DFT results

We ran r²SCAN on tetragonal PdFe₂Ge (P4/mmm, no. 123) and found that its average volume per atom is 13.4 Å³ per atom.

When BiF3 (P63cm) is calculated with rev-vdW-DF2, the average volume per atom is 13.2 Å³ per atom. In experiments on BiF3 (Fm-3m), the volume is 12.10 Å³/atom (295 K, diffraction).

When tetragonal Ga₅Au (I4/mcm, no. 140) is calculated with GGA-PBEsol, the average volume per atom is 18.0 Å³ per atom.

When orthorhombic BeSiF₆ (Imm2, no. 44) is calculated with r²SCAN, the average volume per atom is 11.3 Å³ per atom.

When rhombohedral InBiS₃ (R3m, no. 160) is calculated with optB86b-vdW, the average volume per atom is 26.2 Å³ per atom.

When monoclinic TiTe₃ (P2₁/m, no. 11) is calculated with r2SCAN+rVV10, the average volume per atom is 27.2 Å³ per atom.

We ran HSE06 on monoclinic Ga₂Se₃ and found that its average volume per atom is 25.5 Å³ per atom. In experiments on Ga2Se3 (Cc), the volume is 24.56 Å³/atom (diffraction).

We ran r²SCAN on triclinic CsAuO₂H₂ (P1, no. 1) and found that its average volume per atom is 17.8 Å³ per atom.

When orthorhombic KICl₂ (Pnnm, no. 58) is calculated with r2SCAN+rVV10, the average volume per atom is 34.7 Å³ per atom. Experiment gives KICl2 (P21/c) a volume of 33.47 Å³/atom (diffraction).

We ran r2SCAN+rVV10 on orthorhombic SrCsCl₃ (Pnma, no. 62) and found that its average volume per atom is 34.7 Å³ per atom.

We ran r²SCAN on tetragonal URh₂O₆ (P4₂/mnm, no. 136) and found that its average volume per atom is 11.8 Å³ per atom.

When hexagonal SnHgCa (P6₃mc, no. 186) is calculated with r²SCAN, the average volume per atom is 26.3 Å³ per atom.

When hexagonal Ti₃S₄ (P6₃/m, no. 176) is calculated with r²SCAN, the average volume per atom is 18.9 Å³ per atom.

When orthorhombic Rh₅Hf₃ (Pbam, no. 55) is calculated with r²SCAN, the average volume per atom is 16.1 Å³ per atom. When it is measured, the volume is 15.90 Å³/atom (diffraction).

When hexagonal CoMoP₂ (P6₃/mmc, no. 194) is calculated with GGA-PBEsol, the average volume per atom is 12.8 Å³ per atom.

We ran r2SCAN+rVV10 on Na2In (Cmcm) and found that its average volume per atom is 26.7 Å³ per atom.